- Ca2LaPt2PdCd3 [Amm2]: PET-OMat-S (machine-learned potential) (remark: without LO-TO splitting) highest-frequency Γ mode without LO–TO splitting 176 cm-1
- CsKNaYCl6 [F-43m]: r2SCAN meta-GGA V/N 30.2 Å³/atom
- wolframite-type GaTaO4 [P2/c], -2% biaxial strain in the (010) plane: HSE06 hybrid DFT CBM effective mass 0.86 mₑ
- La4Ti3O12 [R-3], +3.6% shear strain between [11-20] and [1-100]: HSE06 hybrid DFT calculated smallest direct gap 4.439 eV; vs experiment: unstrained La4Ti3O12 (R-3): band gap = 3.95 eV (powder, diffuse reflectance onset)
- C3H3FN2O3 [P21/m]: r2SCAN+D3(BJ) first-shell ⟨d⟩ at the F site 1.306 Å
- Mn2SeTe [P3m1]: r2SCAN+SOC (remark: not the ground state) calculated Eg 0.44 eV; vs experiment: Mn2SeTe (alloy, P63mc): band gap = 2.7 eV (film, UV-visible optical transmission)
- Sr9Te2SeC9 [P-62m], on the lattice of Ca9Te2SeC9: GGA-PBEsol CBM effective mass 1.27 mₑ
- Au5Ag4Bi [P3m1]: PET-OMAD-S (machine-learned potential) ΔEf 0.17 eV atom⁻¹
- Cu4NiAl5 [P4/mmm]: vdW-DF-C09 electronic DOS in a window of about ±0.2 eV centered on the Fermi energy 0.237 states/eV per atom
- CsCl-type UBi: HSE06 hybrid DFT V/N 28.7 Å³/atom; vs experiment: UBi (Fm-3m): volume = 32.22 Å³/atom (diffraction)
- CoPt3 [Pm-3m]: BEEF-vdW magnetic moment 0.77 μB per atom; vs experiment: saturation moment per atom = 0.7 μB
- PbSiGe2 [Amm2], -1.6% uniaxial strain along [100]: r2SCAN meta-GGA V/N 25.9 Å³/atom
- NpCl3 [P63/m], +1% uniaxial strain along [0001]: MS0 largest local spin magnetic moment μ_spin 3.972 μB, energy difference ΔE with respect to the unstrained lattice 0.299 meV per atom, axial stress under uniaxial loading (tensile positive) 0.402 GPa
- BaBPO5 [P3221]: r2SCAN meta-GGA median of the optical transition energies 13.67 eV
- La4PdCuZn2 [P-6m2]: vdW-DF2 V/N 29.7 Å³/atom
- YPt2Ge2 [P4/nmm], at 12 GPa: HSE06 hybrid DFT calculated Eg 0.00 eV
- Zn4CdS4Te [I4/m]: DFT-LDA electronic DOS in a window of about ±0.2 eV centered on the Fermi energy 0.218 states/eV per atom
- Fe3N [P-6m2]: MACE-MPA-0 (machine-learned potential) V/N 9.8 Å³/atom; vs experiment: Fe3N (P6322): volume = 10.58 Å³/atom (diffraction)
- BeCu2SiTeSe3 [P1], P1 order with 50% unlike pairs: PET-OMat-S (machine-learned potential) energy measured from that of the P1 ordering with an unlike-pair fraction of 67% 98.03 meV per atom
- CoNi2Zn [P4/mmm]: GGA-PBEsol electronic DOS in a window of about ±0.2 eV centered on the Fermi energy 0.879 states/eV per atom, average Fermi velocity 3.007 10⁵ m/s, near-EF spin polarization -57.43 %, largest local spin magnetic moment μ_spin 1.683 μB, magnetocrystalline anisotropy energy (MAE, easy axis positive) 0.007 meV per atom, uniaxial magnetocrystalline anisotropy constant Ku (positive for easy axis) 0.099 MJ/m³
- H8NC3Cl [P21/c], +2.4% uniaxial strain along [010], other dimensions held: vdW-DF3-opt2 calculated Eg 5.23 eV
- RePtSe2Te2 [P-3m1]: r2SCAN meta-GGA electronic DOS in a window of about ±0.2 eV centered on the Fermi energy 0.388 states/eV per atom, near-EF spin polarization 19.11 %, largest local spin magnetic moment μ_spin 1.460 μB
- Nb5Ir [C2/m]: GGA-PBEsol V/N 16.9 Å³/atom
- TlVF8 [Amm2], +1% uniaxial strain along [001]: GW (G₀W₀@r2SCAN) calculated Eg 4.06 eV